Calculations on the reaction Si-O + H2 → Si-H + H-O of one molecule with one Si-O bond in hybrid organosilica glass (SiCOH) with CH₂ substituted for one in four bridging oxygens (simulation cell Si₃₂C₁₆O₄₈H₃₂) (activated complex for one scissile bond of 1.63 Å, chosen for a low-energy TS, Si under attack linked to 3 O and 1 C, leaving-group O linked to 2 Si at 127° to that bond) with r²SCAN+rVV10 (remark: the glass is a bond-switching model; the highest of 2 saddles) yield a Bader effective charge of the Si being attacked of 3.08 e, a q_Bader(leaving O) of -1.55 e, a QTAIM charge of the molecule's attacking H atom of -0.62 e and a transferred-H Bader charge of 0.59 e.
Calculations on germanium dioxide (GeO₂) (I4₁/amd, tetragonal) with HSE06 on r²SCAN+rVV10 geometries yield a calculated bandgap of 4.53 eV. In the lab, GeO2 (rutile, P42/mnm) shows a band gap of 4.68 eV.
With ωB97M-V//r²SCAN+rVV10, we obtain for the reaction O-H* + MoO2Cl2 → O-MoO2Cl* + HCl at a full inhibitor layer of trimethoxy(propyl)silane (bound by Si(nPr)(OMe)3 + H* → SiC5H13O2* + CH4O; 2.3 per nm²), less one molecule per cell, on hydroxylated m-ZrO₂(1̄11) with 4.5 bridging OH/nm² (A = 1.33 nm² per cell) (remark: not checked against measurements; an unconfirmed saddle) a transition-state energy relative to the separated reactants of -1.92 eV, an ETS − EIS, with the adsorbed state as initial state (IS) of 0.73 eV and a shift of the transition-state energy by the inhibitor, inhibited less uninhibited surface, each at its best site of 0.22 eV.
Calculations on N_O in alpha-quartz silica (charge 0, spin 1/2, about C1 symmetry, nucleus: O with 2 Si at 1.61 Å, 2.79 Å from the atom with the most spin) with HSE06 yield a smallest-magnitude principal value of the ¹⁷O hyperfine tensor of -0.23 MHz, a ¹⁷O HFC principal value Aii (second largest in magnitude) of 1.37 MHz, a principal component of A(¹⁷O) with the largest absolute value of 1.95 MHz and a core correction A1c to the ¹⁷O Fermi-contact hyperfine coupling of 0.29 MHz.
With LC-ωPBE-D3(BJ)/SMD//B3LYP-D4, we obtain for H₂SO₄-assisted hydrolysis of the Si–N bond in the silicon nitride cluster model Si(NH₂)₃-NH₂ in aqueous solution (reactants plus 3 explicit H2O, preformed etchant complex conc. 1 M, associative mechanism) (remark: this method missed its lab check; ωB97M-V's Si-N barriers are far below those from measured etch rates) an overall free-energy barrier ΔG‡ (25 °C, largest climb from the reactants or any earlier minimum, even an off-pathway one) of 51.2 kJ mol⁻¹ and a base-10 logarithm of the per-bond Eyring rate in s⁻¹ at 25 °C and a pre-associated etchant concentration of 1 mol L⁻¹ of 3.8.
With HSE06, we obtain for wurtzite-structure GaN with 58.3% of its cation sites occupied by Sc (fully relaxed, single Sc₂₈Ga₂₀N₄₈ SQS) (remark: not checked against measurements) a thickness-extensional coupling factor squared, k_t² of 42.4 %.
Calculations on a C atom (bonded to 2 H, O and C) of gaseous 1-methoxy-2-methyl-2-propanol (Hmmp) (gas phase, single molecule) with r²SCAN ΔSCF on r²SCAN+rVV10 geometries yield a C 1s ionization potential (IP, relative to vacuum, aligned to one experimental line) of 291.91 eV, a C 1s binding energy shift relative to C bonded to 4 H in gas-phase CH₄ of 1.07 eV, a C 1s initial-state shift vs. C bound to 4 H in CH₄(g) of 1.87 eV and a core-hole screening part of the C 1s CLS relative to C coordinated to 4 H in an isolated CH₄ molecule of -0.80 eV.
Calculations on a ferroelectric Pca2_1 Hf₀.₅Zr₀.₅O₂(001) film sandwiched between Mo(110) electrodes under short-circuit conditions (8 cation planes thick, ordered alloy, bcc Mo strained to fit the film, abrupt single-domain model, polarization counted from cubic fluorite, with La in place of all the outermost cations and 1/2 O removed for each outermost cation at its top interface) with PBEsol on r²SCAN+rVV10 geometries (remark: not checked against measurements) yield a shift in the average of the top and bottom electron barriers on switching the polarization from down to up of -0.28 eV and an energy difference between polarization states (up minus down) of -0.44 J m⁻².
With r²SCAN, we obtain for Cu diffusion by exchange with a vacancy in niobium nitride (NbN) (P6̄m2, hexagonal) (on the N sublattice, in a pair with one N vacancy) a Bader charge on Cu at the saddle point of -0.92 e, a Cu magnetic moment at the saddle point of 0.08 μB, a defect relaxation volume in the saddle-point configuration of 12.1 Å^3, a closest Cu-Nb contact in the saddle-point configuration of 2.30 Å and a closest Cu-N contact in the saddle-point configuration of 2.93 Å.
With r²SCAN, we obtain for CsAgCl₃ (I4/mmm, tetragonal) (remark: without dispersion, so weakly bound layers or chains may lie too far apart) a length of lattice vector a of 7.253 Å and a unit cell dimension c of 10.592 Å. In the lab, CsAgCl3 (I4/mmm) shows a = 7.222, c = 10.824 Å (diffraction).
Calculations on Bi-doped 3C-SiC (F-43m) with 3.7% of the Si sites substituted (1.8×10²¹ cm⁻³) (non-SOC calculation, ordered array of neutral impurities, host at its undoped r2SCAN lattice constants) with HSE06 on r²SCAN geometries (remark: not checked against measurements) yield a change in VBM energy due to doping, with the host atom cores as reference of -0.047 eV, a VBM spectral weight of 94 %, a VBM weight on Bi of 3.2 %, a ΔE_CBM (doped minus undoped, host cores aligned) of -0.116 eV, a spectral weight retained by the conduction band edge of 97 % and a Bi-projected weight of the conduction-band edge of 6.1 %.
With harmonic transition-state theory on optB88-vdW//rev-vdW-DF2, we obtain for the reaction SiC* → C* + Si* on Si-terminated PtSi(011) (axes b < a < c) (remark: the same calculation in rev-vdW-DF2 missed its lab check on barriers) a log₁₀ of the forward rate constant kf (s⁻¹) at 200 °C of 0.1, a log₁₀ of the forward rate constant kf (s⁻¹) at 300 °C of 2.4, a log₁₀ of the forward rate constant kf (s⁻¹) at 400 °C of 4.1 and a base-10 logarithm of the per-site reverse rate constant in s⁻¹ at 300 °C and unit coverages of 9.7.